DFT results

Calculations on Al2ZnW in I4/mmm, No. 139 with MACE-MPA-0 (machine-learned potential) yield a formation energy per atom of -0.11 eV per atom.
Calculations on CdPb4STe4 in R-3m, No. 166 (+1.6% biaxial strain in the (0001) plane) with r²SCAN (remark: without LO-TO splitting) yield a highest phonon wavenumber at q = 0 (without LO–TO splitting) of 183 cm⁻¹.
Calculations on CaF2-type FeSi2 (+1% biaxial strain in the (111) plane) with HSE06 yield a volume of 12.6 Å³/atom. In experiments on unstrained FeSi2 (P4/mmm), the volume is 12.88 Å³/atom (diffraction).
With PBEsol, we obtain for VCu2Al in Fm-3m a calculated energy band gap of 0.00 eV.
Calculations on AlCuRuPt in P42/mmc, No. 131 with r²SCAN (remark: doubtful) yield a volume of 13.3 Å³/atom.
Calculations on Sr4TeSe3 in R-3m with r²SCAN yield a formation energy per atom of -2.28 eV per atom.
With OFR2, we obtain for NbFe4Pd in F-43m a volume of 12.4 Å³/atom.
Calculations on NiBa3O4 in R-3c, No. 167 (+1.2% uniaxial strain along [11-20]) with PBEsol yield a net magnetic moment μ of 0.25 μB/atom.
Calculations on NiIrW2 in Pmm2, No. 25 (+1.5% uniaxial strain along [100]) with PBEsol yield a calculated energy band gap of 0.00 eV.
With BEEF-vdW, we obtain for MoZr2 in P-3m1, No. 164 (on the lattice of Ta2Mo) a calculated energy band gap of 0.00 eV.
With r²SCAN, we obtain for cubic perovskite MgCsCl3 in Pm-3m, No. 221 a volume of 26.0 Å³/atom.
Calculations on ReAuO4 in I-4, No. 82 with PBEsol yield a volume of 19.8 Å³/atom.
Calculations on ZnAuTi in P4mm, No. 99 with PBEsol (remark: without LO-TO splitting) yield a highest phonon wavenumber at q = 0 (without LO–TO splitting) of 236 cm⁻¹.
With LDA, we obtain for Rb3Al2GaBi3H3 in R3 a calculated smallest valence-to-conduction band gap at the same k-point of 0.230 eV.
With r²SCAN, we obtain for SnCdCu2S2Te2 in Fmm2, No. 42 (at 1 GPa) a frequency of the lowest Γ-point optical mode (negative values denote imaginary frequencies) of 45.36 cm⁻¹.
Calculations on ZnCu3N in Pm-3m, No. 221 with r²SCAN yield a volume of 11.8 Å³/atom.
With r²SCAN, we obtain for AgLaMgY in F-43m, No. 216 a formation energy per atom of -0.14 eV per atom.
With PBEsol, we obtain for MgNiCo2N in P4/mmm, No. 123 a frequency of the lowest Γ-point optical mode (negative values denote imaginary frequencies) of 162.0 cm⁻¹.
With PBEsol, we obtain for Pb2HfOS3 in Immm a calculated energy band gap of 0.72 eV.
Calculations on Al2InGa2As5 in Cm (-2.4% biaxial strain in the (010) plane) with PET-OMAD-S+D3(BJ) (machine-learned potential) yield an E(ε) − E(0) of 11.28 meV/atom and an average in-plane stress (tensile positive) of -3.289 GPa.
Calculations on NaLiSeO4 in F-43m with MACE-MPA-0+D3(BJ) (machine-learned potential) (remark: without LO-TO splitting) yield a highest phonon wavenumber at q = 0 (without LO–TO splitting) of 917 cm⁻¹.
Calculations on Ag2Zn2Ca in I4/mmm, No. 139 with PET-OMat-S (machine-learned potential) (remark: without LO-TO splitting) yield a highest phonon wavenumber at q = 0 (without LO–TO splitting) of 203 cm⁻¹.
Calculations on AlB2P2As in Imm2, No. 44 (at 2.5 GPa) with r²SCAN (remark: without LO-TO splitting) yield a highest phonon wavenumber at q = 0 (without LO–TO splitting) of 726 cm⁻¹.
Calculations on V2ScLuO8 in I-4m2, No. 119 with r²SCAN yield a CBM effective mass of 1.13 m_e.
Calculations on HfNbMn2 in P4/mmm with LDA yield a net magnetic moment μ of 0.00 μB/atom.
With r²SCAN, we obtain for BaSrTe2 in P4/mmm (at 3 GPa) a frequency of the lowest Γ-point optical mode (negative values denote imaginary frequencies) of 42.95 cm⁻¹, an average lattice thermal conductivity at room temperature of 9.625 W/(m K), a phonon thermal conductivity perpendicular to the c-axis at room temperature of 10.06 W/(m K), a lattice thermal conductivity κ_L along c at room temperature of 8.748 W/(m K) and an average lattice thermal conductivity of the isotopically pure crystal at room temperature of 9.880 W/(m K).
With HSE06, we obtain for MnSrBaTeO6 in F-43m, No. 216 (remark: not the ground state; doubtful: the cell and its end members may not have kept one structure) an excess enthalpy over a mechanical mixture of Fm-3m Ba2MnTeO6 and Fm-3m Sr2MnTeO6 of 5.422 meV/atom.
Calculations on BiNaTe2 in R-3m, No. 166 with HSE06 yield a volume of 32.8 Å³/atom.
With DD-RSH-CAM, we obtain for Cs3FrBr4 in Cmmm, No. 65 (-1.5% biaxial strain in the (010) plane) a calculated energy band gap of 7.45 eV.
Calculations on CuNiIr in I4mm, No. 107 (at 2.5 GPa) with HSE06 yield an average DOS within approximately ±0.2 eV of the Fermi level of 0.701 states/eV per atom and a ⟨v_F⟩ of 3.927 10⁵ m/s.
With PET-OMAD-S (machine-learned potential), we obtain for CdN6 in C2, No. 5 (at 5 GPa) a volume of 11.5 Å³/atom.
With r²SCAN, we obtain for NbNi2Zn in P4/mmm a ρ_ph(300 K) in the ab plane of 12.16 micro-ohm cm, a phonon-limited electrical resistivity ρ_c at room temperature of 13.16 micro-ohm cm, a λ_e-ph of 0.278 and an electron mean free path λ (300 K) of 8.889 nm.